Computed values

Within PET-OMat-S (machine-learned potential), orthorhombic HfPtSi (Pnma) is found to have an atomic volume of 16.2 A^3/atom. Measurements on it find a volume of 15.91 Å³/atom (diffraction). trigonal In3AlGa2P3As3 (P31m) was studied in PBE+D3(BJ), where its atomic volume equals 24.4 A^3/atom.